U2RuGa8 (P4/mmm): calculated and measured properties

Volume
- calculated, DFT-r2SCAN: 18.56 Å³/atom
- measured: 18.53 Å³/atom (diffraction)